Computed values

Mg-Al compound MgAl5, slab cut parallel to the (010) plane, slab thickness ca. 7 Å, Miller indices {110} in the underlying cubic lattice, In substitution at the outermost Al positions | r²SCAN+SOC | density of electronic states g(E) within roughly 0.2 eV on either side of the Fermi level: 0.415 states/eV per atom
rhodium nickel arsenide RhNiAs in P4/nmm, tetragonal, (100) facet, thickness t = 8.9 Å | r2SCAN meta-GGA | density of electronic states g(E) within roughly 0.2 eV on either side of the Fermi level: 0.501 states/eV per atom
Co-Ni compound CoNi in R-3m, rhombohedral, (10-10) facet, thickness t = 5.6 Å | AM05 | density of electronic states g(E) within roughly 0.2 eV on either side of the Fermi level: 1.425 states/eV per atom | spin polarisation of the electronic states near the Fermi level: -78.02 % | maximum local spin moment: 1.853 μB
tantalum niobium carbide TaNbC2 in R-3m, rhombohedral | GGA-PBE | density of electronic states g(E) within roughly 0.2 eV on either side of the Fermi level: 0.334 states/eV per atom | mean magnitude of the group velocity on the Fermi surface: 7.663 10⁵ m/s
tantalum lead selenide TaPbSe2 in P-6m2, hexagonal, (11-20) facet, thickness t = 6.8 Å | DFT-LDA (remark: doubtful) | density of electronic states g(E) within roughly 0.2 eV on either side of the Fermi level: 0.354 states/eV per atom
platinum palladium silicide PtPdSi in I-4m2, tetragonal, (100) facet, thickness t = 6.0 Å | GGA-PBEsol (remark: doubtful) | density of electronic states g(E) within roughly 0.2 eV on either side of the Fermi level: 0.229 states/eV per atom
KSnAs, (10-10) film, about 7 Å thick, with Bi for the outermost As | r2SCAN meta-GGA (remark: doubtful) | density of electronic states g(E) within roughly 0.2 eV on either side of the Fermi level: 0.500 states/eV per atom
Ag-In compound Ag2In in R-3m, rhombohedral, (11-20) facet, thickness t = 4.7 Å | r2SCAN meta-GGA | density of electronic states g(E) within roughly 0.2 eV on either side of the Fermi level: 0.455 states/eV per atom
Au-Ag compound Au2Ag, slab cut parallel to the (0001) plane, slab thickness ca. 14 Å, Miller indices {111} in the underlying cubic lattice, Pd substitution at the outermost Au positions | GGA-PBEsol | density of electronic states g(E) within roughly 0.2 eV on either side of the Fermi level: 0.458 states/eV per atom
Nb2C in P-3m1, (10-10) surface, 21.7 Å film | GGA-PBE | density of electronic states g(E) within roughly 0.2 eV on either side of the Fermi level: 0.590 states/eV per atom
tungsten molybdenum tantalum nitride W2MoTaN4 in P3m1, trigonal, (11-20) facet, thickness t = 4.3 Å | GGA-PBEsol | density of electronic states g(E) within roughly 0.2 eV on either side of the Fermi level: 0.584 states/eV per atom
La-Co compound La2Co3 in Cmce, orthorhombic | r2SCAN meta-GGA | density of electronic states g(E) within roughly 0.2 eV on either side of the Fermi level: 0.868 states/eV per atom | spin polarisation of the electronic states near the Fermi level: -27.56 % | maximum local spin moment: 1.252 μB [lab value: ordered moment = 0.35 μB (powder, for Co, neutron diffraction)]
platinum palladium sulfide PtPdS4 in P2/m, monoclinic | DFT-LDA | density of electronic states g(E) within roughly 0.2 eV on either side of the Fermi level: 0.240 states/eV per atom
B20 MnSi (001) surface, thickness t = 9.0 Å | GGA-PBE | density of electronic states g(E) within roughly 0.2 eV on either side of the Fermi level: 0.543 states/eV per atom | spin polarisation of the electronic states near the Fermi level: -40.95 % | maximum local spin moment: 2.723 μB
cobalt tungsten phosphide CoWP in Pnma, orthorhombic, (001) facet, thickness t = 13.4 Å | DFT-LDA | density of electronic states g(E) within roughly 0.2 eV on either side of the Fermi level: 0.645 states/eV per atom
covellite CuS (0001) surface in P6_3/mmc, hexagonal, thickness t = 13.7 Å | GGA-PBEsol | density of electronic states g(E) within roughly 0.2 eV on either side of the Fermi level: 0.238 states/eV per atom
lead germanide PbGe in F-43m, cubic, (110) facet, thickness t = 9.1 Å | GGA-PBE (remark: doubtful) | density of electronic states g(E) within roughly 0.2 eV on either side of the Fermi level: 0.177 states/eV per atom
rock-salt LaSb in Fm-3m | GGA-PBEsol | density of electronic states g(E) within roughly 0.2 eV on either side of the Fermi level: 0.156 states/eV per atom | mean magnitude of the group velocity on the Fermi surface: 5.184 10⁵ m/s
TaNbN in P3m1 | GGA-PBE | density of electronic states g(E) within roughly 0.2 eV on either side of the Fermi level: 0.373 states/eV per atom | mean magnitude of the group velocity on the Fermi surface: 6.492 10⁵ m/s
MoN in I4/mmm | GGA-PBE | density of electronic states g(E) within roughly 0.2 eV on either side of the Fermi level: 0.477 states/eV per atom | mean magnitude of the group velocity on the Fermi surface: 4.643 10⁵ m/s
Ca-Ag-Ga compound Ca2AgGa in Amm2, orthorhombic, (010) facet, thickness t = 6.1 Å | GGA-PBE | density of electronic states g(E) within roughly 0.2 eV on either side of the Fermi level: 0.777 states/eV per atom
Ge1 Pt2 Si1, slab cut parallel to the (100) plane, ~10 Å thick ({110} of the parent tetragonal lattice), outermost Ge replaced by Ti | r²SCAN+rVV10 | density of electronic states g(E) within roughly 0.2 eV on either side of the Fermi level: 0.431 states/eV per atom
B2 AuMg (110) surface in Pm-3m, cubic, thickness t = 13.8 Å | DFT-LDA | density of electronic states g(E) within roughly 0.2 eV on either side of the Fermi level: 0.313 states/eV per atom
TiAl2 in I41/amd, (001) surface, 12.2 Å film | GGA-PBE | density of electronic states g(E) within roughly 0.2 eV on either side of the Fermi level: 0.484 states/eV per atom
Li-Hg compound LiHg3 in P6_3/mmc, hexagonal | DFT-LDA | density of electronic states g(E) within roughly 0.2 eV on either side of the Fermi level: 0.281 states/eV per atom
Au-Ag compound AuAg3 in R-3m, rhombohedral, (11-20) facet, thickness t = 5.7 Å | GGA-PBEsol (remark: doubtful) | density of electronic states g(E) within roughly 0.2 eV on either side of the Fermi level: 0.298 states/eV per atom
WAl2 in Cmmm | DFT-LDA | density of electronic states g(E) within roughly 0.2 eV on either side of the Fermi level: 0.576 states/eV per atom
Ni2MgSn in Fm-3m | PBE+rVV10L | density of electronic states g(E) within roughly 0.2 eV on either side of the Fermi level: 0.489 states/eV per atom | mean magnitude of the group velocity on the Fermi surface: 6.597 10⁵ m/s
HfRu, (110) film, about 9 Å thick, with Ti for the outermost Hf | GGA-PBEsol | density of electronic states g(E) within roughly 0.2 eV on either side of the Fermi level: 0.755 states/eV per atom
Ir-Ni-Ga-Bi compound IrNiGaBi in Pmn2_1, orthorhombic | r²SCAN+rVV10 | density of electronic states g(E) within roughly 0.2 eV on either side of the Fermi level: 0.486 states/eV per atom
zirconium silicide Zr2Si in I4/mcm, tetragonal, (101) facet, thickness t = 6.2 Å | RPBE | density of electronic states g(E) within roughly 0.2 eV on either side of the Fermi level: 1.001 states/eV per atom
Au-In compound Au3In in Pmmn, orthorhombic, (001) facet, thickness t = 10.3 Å | GGA-PBE | density of electronic states g(E) within roughly 0.2 eV on either side of the Fermi level: 0.340 states/eV per atom